DFT results

Th2BiN2 (I4/mmm), at 4 GPa by PBEsol => volume 21.5 Å³ per atom [lab value: Th2BiN2 (I4/mmm) at ambient pressure: volume = 22.62 Å³/atom (diffraction)]
YPd3N2I2 (Cc), -1.5% biaxial strain parallel to (001) by PBE => volume 22.8 Å³ per atom
YRh2 (Fd-3m) by PET-OMat-S (machine-learned potential) => volume 17.9 Å³ per atom [lab value: volume = 17.56 Å³/atom (diffraction)]
GaB2N2P (Cm), at a pressure of 5 GPa by rev-vdW-DF2 => volume 11.7 Å³ per atom
TaNbAl10 (P312), +2.25% biaxial strain in the (0001) plane by rev-vdW-DF2 => volume 16.7 Å³ per atom
TiWN2 (P4/mmm) by PBE => volume 9.9 Å³ per atom
Zn7S6Se (Imm2), -1% biaxial strain parallel to (001) by PBEsol => volume 19.5 Å³ per atom
Zr2SnGeO8 (Cmm2) by PBEsol => volume 11.8 Å³ per atom
BaTaO3 (Pm-3m), -2% biaxial strain parallel to (111) by r²SCAN+rVV10 => volume 13.4 Å³ per atom
AgZn3 (P-6m2), +3.6% biaxial strain parallel to (0001) by PBE => volume 16.2 Å³ per atom
In2Ga3SbAs4 (R3m) by PBE => volume 27.7 Å³ per atom
Fe3Co2Pd (P4/mmm) by PET-OMat-S (machine-learned potential) => volume 12.3 Å³ per atom
GeSi2O6 (C2), +1.2% [001] uniaxial strain by rigid-ion Morse (force field) => volume 13.9 Å³ per atom
LaScTa2O8 (P2) by rSCAN => volume 12.8 Å³ per atom
wurtzite ZnS (P63mc) by PBE => volume 20.2 Å³ per atom [lab value: volume = 19.81 Å³/atom (diffraction)]
KYZr2O6 (Amm2) by PBEsol => volume 14.0 Å³ per atom
AuScPb2 (Fm-3m) by PET-MAD-S 1.6 (machine-learned potential) => volume 24.2 Å³ per atom
Sr2Zn2MnF12 (P-1) by PBE+U => volume 14.1 Å³ per atom
zinc-blende AlP (F-43m), +1.6% [110] uniaxial strain by r²SCAN => volume 20.7 Å³ per atom
rutile NbO2 (P42/mnm) by PBEsol => volume 11.7 Å³ per atom [lab value: NbO2 (I41/a): volume = 11.71 Å³/atom (diffraction)]
PdNi6AgIn4 (Pmm2), +2.25% biaxial strain parallel to (001) by PBE => volume 17.4 Å³ per atom
Ta2NbVO10 (Pm), at a pressure of 1.5 GPa by PBE => volume 13.6 Å³ per atom
BaAl2SnO6 (R32), at a pressure of 2.5 GPa by PBEsol => volume 10.9 Å³ per atom
TiSi2O6 (C2) by MACE-MPA-0 (machine-learned potential) => volume 15.2 Å³ per atom
LaYTi2Se6 (Fm-3m) by SevenNet-0 (machine-learned potential) => volume 24.0 Å³ per atom
NbTaO4 (P21/c), at 4 GPa by PBE => volume 10.8 Å³ per atom
Au4In2Pd3Sb3 (P3m1) by MACE-MPA-0 (machine-learned potential) => volume 23.7 Å³ per atom
Nb2MnC2 (P4/mbm) by PBE => volume 11.1 Å³ per atom
MgSr2TeO6 (P4/mmm), at a pressure of 2 GPa by r²SCAN => volume 12.7 Å³ per atom
Ga2TeSe (R3m), -3.6% biaxial strain in the (0001) plane by r²SCAN+D3(BJ) => volume 26.0 Å³ per atom
Cd2STe (P3m1), +1% [11-20] uniaxial strain by PBE+D3 => volume 30.1 Å³ per atom
In2AlP3 (P3m1), +1.6% [0001] uniaxial strain by PBE => volume 24.6 Å³ per atom